Simulation summary

1. L12-ordered Cu3Ag: DFT (PBEsol) (remark: doubtful) ⟨v_F⟩ 8.630 10⁵ m/s
2. AgTaS3 (R3c, No. 161): DFT (PBE) computed lowest direct band-gap energy E_dir 1.045 eV
3. ScAlO3 (I4/mcm): MACE-MPA-0+D3(BJ) (machine-learned potential) atomic volume 9 Å³/atom [measured: ScAlO3 (Pnma): volume = 9.30 Å³/atom (293 K, diffraction)]
4. Ni4MnFe3 (I4/mmm, No. 139): DFT (PBEsol) near-Fermi-level density of states (DOS, window half-width ≈ 0.2 eV) 0.942 states/eV per atom, spin polarization around the Fermi energy -32.72 %, maximum site-projected spin moment 2.993 Bohr magnetons
5. zinc-blende indium(III) nitride, -1.5% [110] uniaxial strain: DFT (PBE) computed band gap 0.0 eV [measured: unstrained InN (zincblende, F-43m): band gap = 0.61 eV (direct)]
6. NiAg2 (I4/mmm, No. 139): revPBE formation energy per atom 0.2 eV/atom
7. tungsten disulphide (WS2), freestanding sheet, uniaxial strain of +2% in the sheet plane, transverse to the shortest primitive vector, no Poisson relaxation: DFT (PBEsol) strain energy per atom 5.103 meV atom⁻¹, σ_2D (uniaxial, tensile positive) 2.900 N/m
8. rubidium iron tetrafluoride (RbFeF4) (P4/mmm, No. 123), +3% isotropic strain within the (001) plane: r2SCAN meta-GGA atomic volume 17 Å³/atom [measured: unstrained RbFeF4 (Pbcm): volume = 15.10 Å³/atom (diffraction)]
9. CaMgTe2 (P3m1, No. 156), +2.4% isotropic strain within the (0001) plane: PET-MAD-S 1.6 (machine-learned potential) atomic volume 40 Å³/atom
10. ilmenite-type magnesium metastannate, external pressure of 2.5 GPa: HSE06@PBE computed band gap 4.6 eV [measured: MgSnO3 (phase not stated): optical gap = 3.38 eV (film, direct allowed, spray-deposited from 1:1 Mg:Sn solution, annealed at 500 C, Tauc plot)]
11. Ti4CN (I-4m2), -2% uniaxial strain along [100]: DFT (PBE) near-Fermi-level density of states (DOS, window half-width ≈ 0.2 eV) 0.514 states/eV per atom
12. W4NS (I-4m2, No. 119): AM05 formation energy per atom 0.3 eV/atom
13. diamond-cubic germanium (Fd-3m, No. 227): r2SCAN meta-GGA atomic volume 23 Å³/atom [measured: volume = 22.64 Å³/atom (298 K, diffraction)]
14. Mo5B6 (Cmmm, No. 65): DFT (PBEsol) (remark: without LO-TO splitting) highest phonon wavenumber at q = 0 (without LO–TO splitting) 783 cm⁻¹
15. Hf2Ti3N5 (R-3m, No. 166), +2% isotropic strain within the (0001) plane: DFT (PBE) out-of-plane strain ε_⊥ for the (0001) orientation -1.492 %
16. InGaP2 (R-3m, No. 166): DFT (PBEsol) volumetric mass density 5.573 g/cm³, average nearest-neighbor distance 2.599 Å, unit-cell parameter a 3.730 Å, cell length c 18.29 Å, ⟨d⟩ from the P site to its 6 NNs 2.641 Å
17. Ge2VSbTe5 (P3m1), +1.6% biaxial strain in the (0001) plane, other dimensions held: rev-vdW-DF2 average nearest-neighbor distance 2.900 Å, minimum first-shell distance around Te 2.778 Å, maximum distance from Te to its first-shell neighbors 3.115 Å
18. SnGe (P6_3mc, No. 186), uniaxially strained by +2.4% along [0001], zero transverse strain: GFN1-xTB (tight binding) (remark: without LO-TO splitting) highest phonon wavenumber at q = 0 (without LO–TO splitting) 228 cm⁻¹
19. TaWSSe3 (P3m1, No. 156), (11-20) biaxial strain, ε_∥ = -3.6%, ε_⊥ = 0: rVV10 average nearest-neighbor distance 2.525 Å, minimum first-shell distance around Ta 2.576 Å, maximum distance from Ta to its first-shell neighbors 2.601 Å
20. TaMoN2 (P-3m1, No. 164): PET-OMat-S (machine-learned potential) formation energy per atom -0.7 eV/atom
21. Ga2TeS (P-6m2, No. 187), -0.75% isotropic strain within the (0001) plane: PBE+D3(BJ) atomic volume 25 Å³/atom
22. TiNbI6 (Fm-3m, No. 225), external pressure of 1 GPa: DFT (PBEsol) near-Fermi-level density of states (DOS, window half-width ≈ 0.2 eV) 0.854 states/eV per atom, spin polarization around the Fermi energy -3.00 %, maximum site-projected spin moment 0.654 Bohr magnetons
23. HfTi2VO8 (P2/m, No. 10): DFT (PBEsol) atomic volume 11 Å³/atom
24. cubic tungstic oxide, -0.5% [110] uniaxial strain: DFT (PBEsol) (remark: doubtful) wavenumber of the lowest-lying optical phonon at the Brillouin zone centre (negative if imaginary) -297.5 cm⁻¹
25. SnZnO2 (P4mm, No. 99), external pressure of 3 GPa: r²SCAN+rVV10 unit-cell parameter a 3.789 Å, cell length c 4.217 Å, volumetric mass density 5.927 g/cm³, average nearest-neighbor distance 2.037 Å, minimum first-shell distance around O 1.989 Å, maximum distance from O to its first-shell neighbors 2.182 Å
26. Ag2LiScCl6 (Fm-3m, No. 225): MS2 (remark: doubtful: it includes the strain energy of another functional's geometry) formation energy per atom -1.3 eV/atom
27. TaNSe (P2_1/c, No. 14): DFT (PBEsol) wavenumber of the lowest-lying optical phonon at the Brillouin zone centre (negative if imaginary) 89.84 cm⁻¹
28. Ga6AlN2As5 (Cm, No. 8): PET-OMAD-S (machine-learned potential) formation energy per atom -0.3 eV/atom
29. CuCoOSe (R3m, No. 160): r2SCAN meta-GGA computed band gap 0.8 eV
30. Cr2AsBr (P3m1, No. 156), external pressure of 4 GPa: DFT-LDA electronic DOS g(E_F) 0.712 states/eV per atom, ⟨v_F⟩ 2.407 10⁵ m/s, spin polarization around the Fermi energy 26.99 %, maximum site-projected spin moment 1.961 Bohr magnetons
31. GeSSe (P3m1, No. 156): LAK (remark: doubtful: it includes the strain energy of another functional's geometry) formation energy per atom -0.1 eV/atom
32. Zr3Sn (Fm-3m, No. 225): r2SCAN meta-GGA near-Fermi-level density of states (DOS, window half-width ≈ 0.2 eV) 1.505 states/eV per atom, ⟨v_F⟩ 2.279 10⁵ m/s